DFT results

Within r²SCAN+rVV10, the (100) surface of GeSe2 (space group Ibam) is found to have a surface energy of 0.15 J/m2. Ti2Ge (space group P-62m) was studied in r²SCAN, where its bulk modulus equals 141 GPa. RbLiO (space group Pnma) was studied in HSE, where its computed least direct gap equals 3.84 eV, its density equals 3.52 g/cm³ and its energy above competing phases equals -5 meV/atom. The (10-12) surface of GeSiTe3 (space group P-31m) was studied in r²SCAN+rVV10, where its surface energy equals 0.29 J/m2. Within r²SCAN, monoclinic iron(III) niobate (space group P2/c) is found to have a volume of 10.9 Å³/atom. Experimentally, it has a volume of 10.82 Å³/atom (diffraction). The (331) facet of CLYC (CLYC) was studied in r²SCAN+rVV10, where its surface energy equals 0.34 J/m2. Fe5Ir3 (space group Cmmm) was studied in r²SCAN, where its net moment equals 2.31 μB/atom. Within r²SCAN, Mn3Co4Si (space group Im-3m) is found to have a shear modulus of 128 GPa and a Young's modulus of 321 GPa. Within r²SCAN+rVV10, the (110) surface of KInSe2 (space group I4/mcm) is found to have a surface energy of 0.35 J/m2. orthorhombic MnFeP (space group Pnma) was studied in r²SCAN, where its bulk modulus equals 188 GPa. hexagonal Mg2Ni (space group P6222) was studied in r²SCAN, where its shear modulus equals 32 GPa and its Young's modulus equals 84 GPa. monoclinic LiYO2 (space group P21/c) was studied in r²SCAN, where its bulk modulus equals 112 GPa, its shear modulus equals 50 GPa and its Young's modulus equals 132 GPa. Within r²SCAN, Mn2Ni5Ge (space group P4/mmm) is found to have a shear modulus of 81 GPa and a Young's modulus of 211 GPa. yttrium nitride (YN) (space group P63/mmc) was studied in derived from the RPA on a second structure type (on r²SCAN's orbitals), where its absolute RPA energy difference from the rock-salt form equals 132 meV per atom. the half-Heusler NbRuSb(210) surface (space group F-43m) was studied in r²SCAN, where its surface energy equals 2.16 J/m2. Within r²SCAN+DMFT at 600 K with a fixed double counting, Ca2NiSi (space group Amm2) (double counting: fixed, bands: r2scan, kelvin: 600) is found to have a magnetic ions' share of the states at the poorer edge of the gap by DMFT, taken as 0 if there is no gap or a wide band sets it of 0.00 %. Within r²SCAN, the MAB phase manganese aluminum boride(061) surface is found to have a work function of 4.39 eV. Co4GaGe3 (space group R3) was studied in r²SCAN+DMFT at 600 K with a fixed double counting, paramagnetic, where its paramagnet's gap by DMFT equals 0.0 eV, its largest instantaneous local moment along one axis by DMFT equals 1.38 μB and its paramagnet's largest lasting local moment along one axis by DMFT equals 0.26 μB. W3Mn3B4 (space group Amm2) was studied in PBEsol+DMFT at 600 K with a fixed double counting, paramagnetic, where its paramagnet's gap by DMFT equals 0.0 eV, its largest instantaneous local moment along one axis by DMFT equals 2.47 μB and its paramagnet's largest lasting local moment along one axis by DMFT equals 1.64 μB. the Ag2TeS3(11-1) surface (space group Cc) was studied in r²SCAN, where its surface energy equals 0.27 J/m2. Li2AgF6 (space group P42/mnm) was studied in HSE, where its energy of formation equals -1.78 eV/atom. C14 TiMn2 was studied in r²SCAN, where its largest atomic moment equals 2.85 μB, its magnetisation equals 0.00 T and its size of the spin polarisation at Fermi level equals 0.00 %. Within r²SCAN, SmAgF4 (space group I41/amd) is found to have an energy of formation of -3.33 eV/atom. the Nb2Co3Ga(10-13) surface (space group P63/mmc) was studied in r²SCAN, where its surface energy equals 2.46 J/m2. The (201) surface of ScNi3Si2 (space group C2/m) was studied in r²SCAN, where its surface energy equals 2.05 J/m2. LuBi3O6 (space group R-3) was studied in r²SCAN, where its bulk modulus equals 60 GPa. La2NiSnO6 (space group P21/c) was studied in r²SCAN, where its density equals 7.09 g/cm³, its energy above competing phases equals 6 meV/atom and its cohesive energy equals 5.96 eV/atom. Within r²SCAN, Be4SbO7 (space group F-43m) is found to have a bulk modulus of 194 GPa. Within r²SCAN, Fe3GaSi2 (space group P6/mmm) is found to have a bulk modulus of 150 GPa. MgHgGe2As4 (space group I-4) was studied in HSE, where its computed band gap equals 0.71 eV. Within r²SCAN, the CdAlSbTe(01-15) surface (space group R3m) (remark: may be polar) is found to have a surface energy of 0.56 J/m2. Rb2HgSnS4 (space group C2) was studied in HSE, where its computed least direct gap equals 2.98 eV and its computed band gap with spin-orbit coupling equals 2.88 eV.